Calculated properties

Calculations on CdCoO2 (space group P-4m2) (+1% uniaxial strain along [110], other dimensions held) with PBE (remark: doubtful) yield an electronic DOS in a window of about ±0.4 eV centered on the Fermi energy of 0.336 states/eV per atom.
With rev-vdW-DF2, we obtain for ordered Sn₀.₇₅Si₀.₇₅Ge₀.₅C (space group #156) (-1.5% uniaxial strain along [1-100]) an electronic DOS in a window of about ±0.4 eV centered on the Fermi energy of 0.139 states/eV per atom, a strain energy per atom of 2.261 meV per atom and an axial stress under uniaxial loading (tensile positive) of -2.587 GPa.
Calculations on B₂NAs (space group #156) (on the lattice of B2NP) with LDA yield an electronic DOS in a window of about ±0.4 eV centered on the Fermi energy of 0.224 states/eV per atom.
Calculations on klockmannite copper monoselenide (space group #194) (+1.2% biaxial strain in the (0001) plane) with PBEsol yield an electronic DOS in a window of about ±0.4 eV centered on the Fermi energy of 0.335 states/eV per atom.
With TPSS, we obtain for Chevrel-phase BaMo₆S₈ an electronic DOS in a window of about ±0.4 eV centered on the Fermi energy of 0.484 states/eV per atom.
With r2SCAN, we obtain for ordered Zr₀.₅Ti₀.₅GeSi (space group #3) (+0.5% biaxial strain in the (001) plane) an electronic DOS in a window of about ±0.4 eV centered on the Fermi energy of 0.346 states/eV per atom, a strain energy per atom of 0.545 meV per atom and an average in-plane stress (σxx + σyy)/2 (tensile > 0) of 1.269 GPa.
Calculations on Ag5LiF6 (space group P-3m1) (-3% biaxial strain in the (0001) plane) with PBE yield an electronic DOS in a window of about ±0.4 eV centered on the Fermi energy of 0.069 states/eV per atom, a strain energy per atom of 5.568 meV per atom and an average in-plane stress (σxx + σyy)/2 (tensile > 0) of -1.969 GPa.
With revPBE, we obtain for HfZr5Ti4Si6 (space group Amm2) an electronic DOS in a window of about ±0.4 eV centered on the Fermi energy of 0.592 states/eV per atom.
With rVV10, we obtain for WTe₃O₁₂ (space group #6) (on the lattice of WMo3O12) (remark: doubtful) an electronic DOS in a window of about ±0.4 eV centered on the Fermi energy of 0.318 states/eV per atom.
Calculations on cobalt (space group #225) (spins alternating (111) planes) with LDA yield an electronic DOS in a window of about ±0.4 eV centered on the Fermi energy of 2.365 states/eV per atom and a max. atomic spin moment ms of 1.062 Bohr magnetons. Experimentally, Co (cubic close-packed (fcc), nanocrystalline, Fm-3m) has an ordered moment of 1.8 μB (film, 21.6 nm, for Co, 300 K, SQUID magnetometry).
With PBEsol, we obtain for delta-molybdenum mononitride (space group #186) an electronic DOS in a window of about ±0.4 eV centered on the Fermi energy of 0.409 states/eV per atom.
With PBEsol, we obtain for Li₄Fe₃CoO₈ (space group #166) (remark: doubtful) an electronic DOS in a window of about ±0.4 eV centered on the Fermi energy of 0.492 states/eV per atom.